DFT results

[PW91] Ti₂Mo₂CN (space group Cmmm) (remark: doubtful: it includes the strain energy of another functional's geometry): formation enthalpy = -0.69 eV per atom
[GFN1-xTB (tight binding)] ScGa₅N₆ (space group Cm): atomic volume = 12.3 Å³ per atom
[PW91] HfZr3N4 (space group P-6m2): computed bandgap energy = 0.00 eV
[PBEsol+U] GeSi3O8 (space group P2/m): atomic volume = 8.3 Å³ per atom
[GGA-PBE] Cd₂HgS₂Se (space group P3m1), +0.8% biaxial strain parallel to (0001): lowest zone-center optical phonon frequency (negative if imaginary) = 26.27 cm^-1
[GGA-PBEsol] Co4GeSi3 (space group R3): formation enthalpy = -0.59 eV per atom
[LDA] Cd3F2Br2Cl2 (space group Fmmm): CBM effective mass = 0.28 mₑ
[GW (G₀W₀@PBE)] ordered Mg₀.₅Cd₀.₅S₀.₅Se₀.₅ (space group P3m1): computed bandgap energy = 2.99 eV
[LDA] TaWMoN₃ (space group R3) (remark: doubtful: it includes the strain energy of another functional's geometry): formation enthalpy = -1.16 eV per atom
[GGA-PBEsol] Li2SnN2 (space group P-3m1), +0.5% uniaxial strain along [0001]: atomic volume = 10.0 Å³ per atom
[GGA-PBEsol] zinc-blende CdTe (space group F-43m) (remark: doubtful): ε(0) = 12.4; vs measured: static permittivity 10.2 (zincblende, 300 K)
[rev-vdW-DF2] ordered In₀.₁₂₅Ga₀.₈₇₅N (space group Cmm2): computed lowest direct bandgap = 0.951 eV
[GGA-PBE] Pb₃SnTi₂O₉ (space group Pmm2), +2.4% biaxial strain parallel to (010): CBM effective mass = 0.87 mₑ
[GGA-PBE] karrooite (magnesium dititanate) (space group Cmcm), -1% biaxial strain parallel to (100) (remark: doubtful): harmonic mean of the directional hole effective masses = 1.043 mₑ
[GGA-PBEsol] ZrHfGeN (space group R3m), -3% uniaxial strain along [0001]: atomic volume = 15.2 Å³ per atom
[GGA-PBE] PSN (space group P4/mmm) (remark: doubtful): harmonic mean of the directional hole effective masses = 0.466 mₑ
[vdW-DF2] VOCl (space group Pmmn): atomic volume = 17.5 Å³ per atom; vs measured: volume 16.44 Å³/atom (diffraction)
[MACE-MPA-0 (machine-learned potential)] SrV₂As₂ (space group P3̄m1): atomic volume = 21.6 Å³ per atom
[PET-OMat-S (machine-learned potential)] linzhiite (iron disilicide), +0.75% uniaxial deformation along [100] (remark: without LO-TO splitting): highest-frequency Γ mode without LO–TO splitting = 531 cm^-1
[GGA-PBEsol] LaMnZn₂ (space group P4/mmm), FM state: atomic volume = 18.3 Å³ per atom
[GGA-PBEsol] AgInCuSn (space group Pm): length of lattice vector a = 5.441 Å, lattice parameter b = 4.196 Å, c-axis length = 6.696 Å, density = 8.800 g cm⁻³, nearest-neighbor distance averaged over all atoms = 2.697 Å, lattice parameter β (conventional cell) = 91.07 deg
[GGA-PBEsol] PdAuSn8 (space group C222), -0.75% biaxial strain in the (001) plane: DOS near E_F (about ±0.2 eV) = 0.373 states/eV per atom, average in-plane normal stress (+ tensile, − compressive) = -1.004 GPa
[MACE-MPA-0 (machine-learned potential)] La₃Ti₂AlO₉ (space group P4/mmm): lowest zone-center optical phonon frequency (negative if imaginary) = 24.78 cm^-1
[GGA-PBE] PbHfO3 (space group Pm-3m), on the lattice of PbTiO3: harmonic mean of the directional hole effective masses = 0.407 mₑ